Formula	Space group	Case	Functional	Result	observed
BaPbLa2Ga2O8	P-1	-	r²SCAN	calculated density 6.89 g/cm³; signed distance to the hull of all other phases (positive above) 53 meV per atom; E_coh per atom 5.62 eV/atom	-
Ag2PdO3	P6_3cm, hexagonal	-	AMSET without the carriers' screening of phonons (r2SCAN's bands fitted to HSE06's, with spin-orbit coupling)	AMSET-calculated electron mobility μ_e at 900 K 33 cm²/Vs; maximum n-type power factor at 900 K (AMSET) 35.2 μW/(cm K²); n-type Seebeck coefficient S (10¹⁹ cm⁻³, 900 K, AMSET) -452 uV/K; zT_max (n-type, 900 K, assumed κ_lat) 1.47; second-best-axis μ_n at 900 K computed with AMSET 30 cm²/Vs; intrinsic electron–polar-phonon scattering rate at 900 K 60.1 per ps	-
K3W2O7	I4/mmm, tetragonal	-	r2SCAN+rVV10	net spin moment 0.0 μB/atom	-
alumotantite (AlTaO4)	-	-	HSE06	theoretical band gap 5.0 eV	-
HoAlB4	Cmmm, orthorhombic	-	PBEsol	minimum eigenvalue of the electron-phonon resistivity tensor ρ_e-ph at room temperature 6.34 μΩ-cm; electrical resistivity anisotropy ratio (max/min) 3.05; ρ_ph(77 K) from Ziman's resistivity formula 0.67 μΩ-cm; temperature coefficient of the phonon-limited resistivity at room temperature 0.534 % per K; Drude scattering time τ at room temperature 25.3 fs; DFT-PBEsol intraband plasma frequency 4.22 eV	-
Bi14O14(TeO3)4Te3	Fmm2, orthorhombic	-	r2SCAN+rVV10	net spin moment 0.0 μB/atom	-
HfGe	Cmcm, orthorhombic	-	r²SCAN	bulk modulus K 136 GPa	-
ScGaTi4Nb2O16 (21-1)	P2, monoclinic	-	r²SCAN	surface energy 1.1 J m⁻²	-
Ba3InP3	Pnma, orthorhombic	-	r²SCAN	formation energy from the elements -1.2 eV/atom	-
CsCo2As2	P-3m1, trigonal	-	r2SCAN+DMFT at 600 K with no U on the anions and a fixed double counting, paramagnetic, from the conductivity under 0.5 eV	effective plasma frequency ω_p from the DMFT optical spectral weight below 0.5 eV 3.17 eV	-
Na4NiPdC12	P4/mmm	-	HSE06	calculated density 2.41 g/cm³; signed distance to the hull of all other phases (positive above) 805 meV per atom	-
Zn3Te2S	P21	-	r2SCANh	net spin moment 0.0 μB/atom	-
YScFe4	F-43m	-	r²SCAN	max. atomic moment 2.54 μB; saturation magnetisation μ_0M_s 0.89 T; spin polarization ratio at the Fermi energy (absolute value) 63 %; energy advantage of parallel spin alignment over the best alternative arrangement 111 meV per magnetic atom	-
Mg2ZnN2 (11-20)	P3m1, trigonal	-	r²SCAN	ionisation energy 4.2 eV	-
ZnO	P42/mnm	temperature: 300	Boltzmann equation in the hybrid HSE06	directionally averaged HSE06 κ_L at room temperature 32.9 W/(m·K); HSE06 Boltzmann-transport lattice thermal conductivity κ_l along the poorest-conducting direction at room temperature 30.95 W/(m·K); lattice thermal conductivity anisotropy ratio κ_max/κ_min at room temperature (BTE, HSE06) 1.19; mean relative phonon linewidth at room temperature (BTE, HSE06) 1.46 %; relative weight of the Wigner coherence term in κ_lat at room temperature (BTE with the HSE06 hybrid functional) 0.59 %	ZnO (hexagonal, P63mc): thermal conductivity 54 W/(m K) (300 K, mean over crystal axes)
Ba2ErTaO6	I4/m, tetragonal	-	r2SCAN+rVV10	calculated density 8.08 g/cm³; signed distance to the hull of all other phases (positive above) -104 meV per atom	-
Tl2CuZnScTe4	R3m, rhombohedral	temperature: 600, bands: hse06, carriers: holes, doping: 19	r2SCAN's bands fitted to HSE06's (with spin-orbit coupling)	E_g used (HSE06+SOC) 0.53 eV	-
AgAl3	Pm-3m, cubic	-	r²SCAN	net spin moment 0.0 μB/atom	-
In4Te5	P-3m1, trigonal	spin-orbit: if heavy	Eliashberg theory (on r2SCAN's linear response, with PBEsol's spin-orbit correction)	isotropic Migdal–Eliashberg critical temperature 1.3 K; anisotropic Eliashberg Tc with the r2SCAN functional (incl. SOC correction, if any) 1.4 K; electron-phonon coupling parameter λ_el-ph 0.66; ω_log (r2SCAN, with any SOC correction) 5.9 meV; linear specific heat coefficient γ_el (r2SCAN, incl. any SOC correction) 8.30 mJ/(mol K²); clean-limit λ_L (r2SCAN, SOC-corrected where applicable) 71 nm	-
Tl2Mg2O5	P6_3/mmc, hexagonal	-	r²SCAN	net spin moment 0.0 μB/atom	-
Tc8RhGe	Amm2, orthorhombic	-	r2SCAN with the coupling to phonons	electronic specific heat coefficient γ calculated with r2SCAN 27.58 mJ/(mol K²)	-
LiAlO2	I-42d, tetragonal	temperature: 300	r²SCAN	largest eigenvalue of κ_lat (r2SCAN, phonon BTE, T = 300 K) 37.56 W/(m·K); average LTC at room temperature excluding isotope scattering, from r2SCAN Boltzmann transport calculations 30.58 W/(m·K); proportion of heat-carrying phonon scattering due to four-phonon interactions in an r2SCAN BTE calculation at room temperature 5.0 %; phonon mean free path at 50% cumulative lattice thermal conductivity at room temperature (BTE, r2SCAN) 38.9 nm; κ_L along a at room temperature (BTE, r2SCAN) 26.27 W/(m·K); lattice thermal conductivity along the b axis at room temperature (BTE, r2SCAN) 26.27 W/(m·K)	LiAlO2 (P41212): thermal conductivity 13.5 W/(m K) (300 K, experimental value quoted from Ortiz et al.)
RbLuF4	Pnma, orthorhombic	-	r²SCAN	optical dielectric constant 2.18; lowest zone-center optical phonon frequency -19 cm-1; frequency of the highest optical mode at the Γ point (LO–TO splitting included) 494 cm-1	-
Bi2MgTe4	R-3m, rhombohedral	-	perturbation theory (r2SCAN)	electronic dielectric constant supplied to AMSET 15.9	-